Compound & Symmetry & Theory & Result & experimental value \\
\hline
MgPb2SnS4 & P2/m & PET-OMat-S (machine-learned potential) & G$_{VRH}$ 29.17 GPa; aggregate Young's modulus Y (VRH) 74.58 GPa; highest Gamma-point phonon wavenumber of the calculated cell 241.2 cm^-1; Poisson's ratio (Voigt–Reuss–Hill average) 0.279; longitudinal sound velocity v$_l$ (polycrystalline) 4.024 km/s; polycrystalline shear wave velocity 2.230 km/s & - \\
Ta2Mo & P-3m1 & SevenNet-l3i5 (machine-learned potential) & G$_{VRH}$ 42.79 GPa; aggregate Young's modulus Y (VRH) 120.5 GPa; C$_{11}$ 277.7 GPa; C$_{12}$ 194.4 GPa; C$_{13}$ 186.5 GPa; C$_{33}$ 288.4 GPa & - \\
NiTa$_2$O$_6$ (nickel tantalate) & C2/m & PBEsol & G$_{VRH}$ 46.42 GPa; aggregate Young's modulus Y (VRH) 123.9 GPa; highest spin magnetic moment among all atomic sites 1.569 Bohr magnetons; Poisson's ratio (Voigt–Reuss–Hill average) 0.335; longitudinal sound velocity v$_l$ (polycrystalline) 4.822 km/s; polycrystalline shear wave velocity 2.404 km/s & NiTa2O6 (P42/mnm): ordered moment 1.93 μB (for Ni, at 2 K, by neutron diffraction, on a powder) \\
tetragonal MnIrCu2 & I4/mmm & SevenNet-0 (machine-learned potential) & G$_{VRH}$ 46.24 GPa; aggregate Young's modulus Y (VRH) 125.1 GPa; C$_{11}$ 185.6 GPa; C$_{12}$ 155.6 GPa; C$_{13}$ 108.7 GPa; C$_{33}$ 174.3 GPa & - \\
BeCdSn2Sb4 & I-42m & MACE-MPA-0 (machine-learned potential) & G$_{VRH}$ 15.67 GPa; aggregate Young's modulus Y (VRH) 42.36 GPa; C$_{11}$ 64.41 GPa; C$_{12}$ 41.47 GPa; C$_{13}$ 40.73 GPa; C$_{33}$ 54.54 GPa & - \\
LuSc$_2$InN$_4$ & I4/mmm & PET-OMAD-S (machine-learned potential) & G$_{VRH}$ 130.5 GPa; aggregate Young's modulus Y (VRH) 317.8 GPa; C$_{11}$ 351.1 GPa; C$_{12}$ 98.10 GPa; C$_{13}$ 112.9 GPa; C$_{33}$ 340.3 GPa & - \\
AuAg$_2$Zn & P4/mmm & PET-OMAD-S (machine-learned potential) & G$_{VRH}$ 36.44 GPa; aggregate Young's modulus Y (VRH) 99.30 GPa; C$_{11}$ 153.7 GPa; C$_{12}$ 109.5 GPa; C$_{13}$ 101.1 GPa; C$_{33}$ 154.6 GPa & - \\
Ag$_5$In & R32 & PET-MAD-S 1.6 (machine-learned potential) & G$_{VRH}$ 27.08 GPa; aggregate Young's modulus Y (VRH) 72.82 GPa; C$_{11}$ 119.3 GPa; C$_{12}$ 69.34 GPa; C$_{13}$ 49.90 GPa; C$_{33}$ 126.3 GPa & - \\
Na3Sr2CaAsSb2 & Amm2 & PET-OMat-S (machine-learned potential) & G$_{VRH}$ 17.72 GPa; aggregate Young's modulus Y (VRH) 44.72 GPa; highest Gamma-point phonon wavenumber of the calculated cell 204.5 cm^-1; energy of mixing ΔE$_{mix}$ (reference states: Na$_3$Sr$_3$AsSb$_2$ and Na$_3$Ca$_3$AsSb$_2$, both in space group P-62m) 1.593 meV atom⁻¹; Poisson's ratio (Voigt–Reuss–Hill average) 0.262; longitudinal sound velocity v$_l$ (polycrystalline) 3.841 km/s & - \\
KLiCdSe$_2$ & I-4m2 & PET-OMAD-S (machine-learned potential) & G$_{VRH}$ 9.76 GPa; aggregate Young's modulus Y (VRH) 25.72 GPa; C$_{11}$ 56.97 GPa; C$_{12}$ 8.51 GPa; C$_{13}$ 10.97 GPa; C$_{33}$ 39.35 GPa & - \\
BaCa$_3$Al$_8$ & P3m1 & PET-OMat-S (machine-learned potential) & G$_{VRH}$ 36.68 GPa; aggregate Young's modulus Y (VRH) 88.07 GPa; C$_{11}$ 103.5 GPa; C$_{12}$ 19.15 GPa; C$_{13}$ 26.26 GPa; C$_{33}$ 91.02 GPa & - \\
Mg$_2$CdZnTe$_4$ & I-42m & PET-OMAD-S+D3(BJ) (machine-learned potential) & G$_{VRH}$ 13.22 GPa; aggregate Young's modulus Y (VRH) 36.00 GPa; C$_{11}$ 53.83 GPa; C$_{12}$ 38.27 GPa; C$_{13}$ 37.83 GPa; C$_{33}$ 54.14 GPa & - \\
Cs2NaIrCl6 & Fm-3m & MACE-MPA-0+D3(BJ) (machine-learned potential) & G$_{VRH}$ 14.94 GPa; aggregate Young's modulus Y (VRH) 37.42 GPa; C$_{11}$ 46.08 GPa; C$_{12}$ 14.80 GPa; C$_{44}$ 14.48 GPa; highest Gamma-point phonon wavenumber of the calculated cell 314.7 cm^-1 & - \\
K$_3$La$_2$YTe$_6$ & C2/m & PBEsol & G$_{VRH}$ 16.16 GPa; aggregate Young's modulus Y (VRH) 40.60 GPa; highest Gamma-point phonon wavenumber of the calculated cell 158.9 cm^-1; energy of mixing ΔE$_{mix}$ (reference states: KLaTe$_2$ and KYTe$_2$, both in space group R-3m) 3.981 meV atom⁻¹; Poisson's ratio (Voigt–Reuss–Hill average) 0.257; longitudinal sound velocity v$_l$ (polycrystalline) 3.230 km/s & - \\
SrCa$_5$O$_6$ & C2/m & PET-OMat-S (machine-learned potential) & G$_{VRH}$ 68.61 GPa; aggregate Young's modulus Y (VRH) 166.8 GPa; Poisson's ratio (Voigt–Reuss–Hill average) 0.216; longitudinal sound velocity v$_l$ (polycrystalline) 7.251 km/s; polycrystalline shear wave velocity 4.365 km/s; elastic Debye temperature θ$_D$ 585.9 K & - \\
CaMgPtGaO$_6$ & R3 & MACE-MPA-0 (machine-learned potential) & G$_{VRH}$ 48.54 GPa; aggregate Young's modulus Y (VRH) 130.7 GPa; C$_{11}$ 232.0 GPa; C$_{12}$ 129.3 GPa; C$_{13}$ 99.50 GPa; C$_{33}$ 175.6 GPa & - \\
YRhIn$_2$ & Cmcm & HSE06 & G$_{VRH}$ 24.59 GPa; aggregate Young's modulus Y (VRH) 67.89 GPa; Poisson's ratio (Voigt–Reuss–Hill average) 0.381; longitudinal sound velocity v$_l$ (polycrystalline) 3.971 km/s; polycrystalline shear wave velocity 1.743 km/s; elastic Debye temperature θ$_D$ 210.3 K & - \\
La2YSn & P4/mmm & PET-OMAD-S (machine-learned potential) & G$_{VRH}$ 27.66 GPa; aggregate Young's modulus Y (VRH) 69.89 GPa; C$_{11}$ 76.96 GPa; C$_{12}$ 29.40 GPa; C$_{13}$ 37.31 GPa; C$_{33}$ 82.36 GPa & - \\
NiSe$_6$I$_2$ & P-1 & rVV10 & G$_{VRH}$ 11.97 GPa; aggregate Young's modulus Y (VRH) 30.48 GPa; highest Gamma-point phonon wavenumber of the calculated cell 262.2 cm^-1; Poisson's ratio (Voigt–Reuss–Hill average) 0.273 & - \\
NaZnAsO$_4$ (sodium zinc arsenate) & I-4 & PBEsol & G$_{VRH}$ 16.17 GPa; aggregate Young's modulus Y (VRH) 41.96 GPa; C$_{11}$ 69.67 GPa; C$_{12}$ 31.43 GPa; C$_{13}$ 31.10 GPa & - \\
In$_4$AlN$_2$Sb$_3$ & R3m & SevenNet-l3i5 (machine-learned potential) & G$_{VRH}$ 10.94 GPa; aggregate Young's modulus Y (VRH) 30.51 GPa; C$_{11}$ 56.11 GPa; C$_{12}$ 41.25 GPa; C$_{13}$ 39.51 GPa; C$_{33}$ 91.84 GPa & - \\
LaBiO$_2$S & P3m1 & PBEsol & G$_{VRH}$ 44.59 GPa; aggregate Young's modulus Y (VRH) 117.5 GPa; C$_{11}$ 160.7 GPa; C$_{12}$ 82.16 GPa; C$_{13}$ 80.54 GPa & - \\
Mg$_3$ZnSe$_4$ & R-3m & MACE-MPA-0 (machine-learned potential) & G$_{VRH}$ 35.65 GPa; aggregate Young's modulus Y (VRH) 90.14 GPa; C$_{11}$ 114.3 GPa; C$_{12}$ 41.38 GPa; C$_{13}$ 35.85 GPa; C$_{33}$ 118.9 GPa & - \\
Li$_5$Pt & P-62m & MACE-MPA-0 (machine-learned potential) & G$_{VRH}$ 10.73 GPa; aggregate Young's modulus Y (VRH) 28.51 GPa; C$_{11}$ 36.80 GPa; C$_{12}$ 23.13 GPa; C$_{13}$ 16.37 GPa; C$_{33}$ 68.50 GPa & - \\